| crystal | symmetry | system | experimental value | theory | volume [A^3/atom] |
|---|---|---|---|---|---|
| NiPdScZn | F-43m | - | - | HSE | 15.0 |
| AuAl | P213 | - | - | EAM (force field) | 17.5 |
| Co4Ag | I4/m | under biaxial strain of +3% in the (001) plane | - | PET-OMat-S (machine-learned potential) | 12.4 |
| InGa6P4Sb3 | Cm | +1.5% uniaxial strain along [010] | - | GGA-PBEsol | 24.2 |
| ordered Hf0.75Zr0.25O2 | R-3m | at a pressure of 15 GPa | - | MACE-MPA-0+D3(BJ) (machine-learned potential) | 10.3 |
| Nb2PdS6 | C2/m | -2% uniaxial strain parallel to [010] | - | r²SCAN+D3(BJ) | 19.0 |
| In2Ru | P4/mmm | - | - | r²SCAN+SOC | 21.0 |
| η-UO3 | - | - | UO3 (Pm-3m): volume = 18.06 Å³/atom (diffraction) | PET-OMat-S (machine-learned potential) | 13.8 |